cassiterite (stannic oxide), biaxial ε_∥ = +2.4%, (001) plane / PET-OMat-S+D3(BJ) (machine-learned potential) / volume: 12.8 Å³ per atom [experiment: unstrained SnO2 (P42/mnm): volume 11.91 Å³/atom (diffraction)]
K2BaGeO4 [I-4], at 3 GPa / WC / volume: 17.7 Å³ per atom
cubic antiperovskite Sr3PbO / revPBE (remark: doubtful) / arithmetic mean of the Voigt and Reuss shear moduli: 31.23 GPa / modulus of elasticity (Hill average): 73.47 GPa / elastic constant C11: 71.60 GPa / elastic constant C12: 20.94 GPa / elastic constant C44: 35.92 GPa / ν (Hill average): 0.176
layered perovskite potassium tetrafluoronickelate / vdW-DF-cx (remark: not the ground state) / volume: 15.3 Å³ per atom [experiment: volume 15.06 Å³/atom (diffraction)]
tetragonal dimolybdenum nitride, biaxial ε_∥ = +1.2%, (001) plane / GGA-PBEsol / strain component in the direction normal to (001): -1.255 %
P2TeSe [R-3m] / optB88-vdW / theoretical E_g: 0.00 eV
orthorhombic CSi2O6 [#21] / PBE+U / m_e*: 0.97 m_0
Mg3ZnSi4N8 [P1] / optB88-vdW / directional harmonic mean hole mass ⟨1/m_h*⟩⁻¹: 1.185 m_0
hexagonal GaBS2 [#187], biaxial ε_∥ = -2.4%, (0001) plane / rev-vdW-DF2 / volume: 16.6 Å³ per atom
cadmium(II) iodide, freestanding sheet, isotropic in-plane strain of -3% / HSE06@PBE / theoretical E_g: 3.18 eV
β-magnesium diphosphate, biaxial ε_∥ = -1.6%, (001) plane / PBE+D3(BJ) / m_e*: 0.46 m_0
hexagonal TiMoN2 [#187], biaxial ε_∥ = -1.5%, (0001) plane / PET-MAD-S 1.6 (machine-learned potential) / strain energy per atom: 2.886 meV/atom / average in-plane stress (tensile positive): -3.279 GPa
monoclinic Ga3AlPAs3 [#6] / GFN1-xTB (tight binding) / lowest zone-center optical phonon frequency (negative if imaginary): 59.70 cm^-1
tetragonal Nb2CN [#129] / PET-OMAD-S (machine-learned potential) / volume: 10.8 Å³ per atom
cubic ScHfNi4 [#216] / rev-vdW-DF2 / electronic density of states near the Fermi level (within about 0.2 eV): 0.669 states/eV per atom
hexagonal Re3N [#187], biaxially strained by +3% in the (11-20) plane, cell otherwise fixed / r²SCAN (remark: doubtful: the k-mesh, or the interpolation on it, may be too coarse) / electronic density of states near the Fermi level (within about 0.2 eV): 0.469 states/eV per atom / average band velocity magnitude at E_F: 5.728 10⁵ m/s
tetragonal Pb3Sn [#115] / r²SCAN+SOC (remark: doubtful) / average band velocity magnitude at E_F: 6.824 10⁵ m/s
tetragonal PtPdFe2 [#99] / DFT-LDA / electronic density of states near the Fermi level (within about 0.2 eV): 0.851 states/eV per atom / average band velocity magnitude at E_F: 3.356 10⁵ m/s / spin polarisation in the vicinity of the Fermi level: -42.18 % / largest atomic spin magnetic moment: 2.839 μ_B
orthorhombic TiTaRuCo5 [#25], biaxial ε_∥ = +2%, (100) plane / GGA-PBEsol (remark: doubtful: it relaxed to a cell whose proportions differ from the given one's by over 8%) / volume: 12.0 Å³ per atom
orthorhombic Co2PtNi [#65] / MACE-MPA-0 (machine-learned potential) / arithmetic mean of the Voigt and Reuss shear moduli: 115.4 GPa / modulus of elasticity (Hill average): 295.0 GPa / ν (Hill average): 0.278 / v_L (polycrystal): 5.489 km/s / polycrystalline shear wave velocity: 3.044 km/s / θ_D^el: 436.3 K
orthorhombic CoNi4Si10 [#71] / PET-OMat-S (machine-learned potential) / lowest zone-center optical phonon frequency (negative if imaginary): 86.31 cm^-1
rhombohedral GaBN2 [#160], under 10 GPa pressure / GGA-PBEsol / m_e*: 0.43 m_0
rhombohedral InCrO3 [#161] / GGA-PBE / volume: 11.3 Å³ per atom
orthorhombic BST50 [#44], biaxial ε_∥ = +1.5%, (001) plane / GGA-PBEsol / volume: 12.5 Å³ per atom